Computed values

InGa5N6 (P1), neutral Ga vacancy (site 4 of 5), 24-atom cell, from the pure elements; LDA (remark: doubtful: it includes the strain energy of another functional's geometry); E_form 7.6 eV
TiTaCo2Si2 (Pmn21, no. 31), (100) face, 5.5 Å thin film; PBEsol; γ_surf 3.1 J/m2
aluminum monoxycarbide (Al2CO) (P-6m2, no. 187), (11-20) face, 6.9 Å thin film; r2SCAN+rVV10; calculated lowest direct bandgap 2.872 eV
carbon (C) (R-3m, no. 166), two-dimensional crystal, 2 layers thick; rev-vdW-DF2; work function φ 4.4 eV [lab value: C (graphene, P63/mmc): work function 4.34 eV (monolayer, film)]
NbSSe (P3m1, no. 156), neutral sulfur monovacancy (V_S) (site 2 of 4), 36 atoms/cell; r2SCAN (remark: doubtful); density of states within about 0.4 eV of the Fermi energy 0.646 states/eV per atom
Al2AsSb (R3m, no. 160), neutral interstitial oxygen (O_i), 28-atom host supercell, chemical potentials taken from the elemental phases; SCAN (remark: doubtful: it includes the strain energy of another functional's geometry); E_form -2.0 eV
HfTiSi2 (R-3m, no. 166), niobium at the titanium position (Nb_Ti), 1 in every 8 substituted; PBEsol; a-axis lattice constant 3.751 Å; lattice parameter c 16.98 Å; average nearest-neighbor distance at the 6-coordinate dopant site 2.556 Å; atomic volume change ΔΩ/Ω0 0.502 %
Hf2MnCo (P4/mmm, no. 123), (110) face, 8.8 Å thin film; LDA (remark: doubtful: it includes the strain energy of another functional's geometry); γ_surf 2.7 J/m2
Ir2PdNiGe4 (Pm, no. 6); PBEsol; calculated VBM–CBM gap 0.0 eV
platinum disulfide (PtS2) (P-3m1, no. 164), phosphorus at the sulfur position (P_S), -0.8% (0001) epitaxial strain, dopant fraction 1/18; r2SCAN (remark: doubtful); net spin magnetic moment per cell 0.460 Bohr magnetons; maximum local spin moment 0.080 Bohr magnetons
BeZn2S3 (P3m1, no. 156); rSCAN (remark: doubtful: it includes the strain energy of another functional's geometry); ΔEf -1.0 eV atom⁻¹
WMo3Se6Te2 (P3m1, no. 156); PBE+D3(BJ); calculated width of the largest electronic gap close to EF 0.403 eV; calculated HOMO-LUMO gap 0.403 eV
TaNbTiN3 (P3, no. 143), neutral tantalum monovacancy (V_Ta), 36-atom host supercell, chemical potentials taken from the elemental phases; PET-OMAD-S (machine-learned potential); E_form 5.4 eV
ScAlN2 (P4/mmm, no. 123), neutral interstitial nitrogen (N_i), 32-atom host supercell, chemical potentials taken from the elemental phases; r2SCAN; E_form 1.6 eV
Mg5Zn3S6SeTe (Cm); SCAN; ΔH_mix relative to Zn8S6SeTe (Cm) and Mg8S6SeTe (Cm) 10.93 meV per atom
RuCuAl2 (Cmme, no. 67), (110) face, 8.7 Å thin film; PBE; γ_surf 1.6 J/m2
MgSn2PbO4 (I4mm, no. 107); PBE+D3(BJ) (remark: doubtful); hole conductivity effective mass (directional harmonic mean) 1.583 m₀
LiSiNO (Pca21, no. 29), neutral interstitial oxygen (O_i), 32 atoms/cell; HSE06@PBE; calculated width of the largest electronic gap close to EF 6.482 eV; calculated HOMO-LUMO gap 6.482 eV
TaSnS4 (P2/m); PBE+D3(BJ); a-axis lattice constant 5.629 Å; length of lattice vector b 3.503 Å; lattice parameter c 6.473 Å; density 5.568 g/cm^3; average distance from each atom to its closest neighbor 2.489 Å; angle β between the conventional lattice vectors a and c 91.03 °
Co2HfSi2 (I4/mmm, no. 139), (100) face, 5.5 Å thin film; PBE (remark: doubtful: it includes the strain energy of another functional's geometry); γ_surf 2.6 J/m2
LiAgReI6 (R3), sheet, 1 layer; optB88-vdW; maximum local spin moment 2.284 Bohr magnetons
W2MoS3Se3, I substituting for Se (site 3 of 3) in a sheet, 16.7% I; r2SCAN (remark: doubtful); electron affinity (EA) 3.7 eV
W2Ta2S3Te3Se2 (P3m1, no. 156), bismuth at the tantalum position (Bi_Ta) (6-fold site), x_Bi = 25%; r2SCAN; density of states within about 0.4 eV of the Fermi energy 0.428 states/eV per atom
N-melilite La2Si3N4O3, (100) face, 3.9 Å thin film; PBEsol; electron affinity (EA) 1.9 eV
Hg2SSe (P3m1, no. 156), (11-20) face, 6.4 Å thin film; HSEsol; IP 6.3 eV
palladium disulfide (PdS2) (Pbca, no. 61); LDA; a-axis lattice constant 5.465 Å; length of lattice vector b 5.526 Å; lattice parameter c 7.002 Å [lab value: a = 5.46, b = 5.541, c = 7.531 Å (powder, on the paper's own axes)]
SnGe (P-3m1, no. 164), (10-10) face, 11.1 Å thick hydrogen-passivated film; PBE; work function φ 4.4 eV
Ba4SeS7 (P1); r2SCAN; mean atomic volume 30 Å³/atom
YIn2AlO6 (R3), neutral O vacancy (site 2 of 2), 40-atom cell; PBEsol; mean outward displacement of first-shell atoms from the defect site 0.021 Å; maximum host-atom displacement Δr_max 0.253 Å
CoNiSi2 (Pmn21, no. 31), (100) face, 6.3 Å thin film; LDA; work function φ 4.8 eV
Nb8Ni2SnSi (P422); PBEsol; ΔEf -0.2 eV atom⁻¹
SnF4 (I4/mmm), sheet, 3 layers; r2SCAN+D3(BJ); electron affinity (EA) 6.8 eV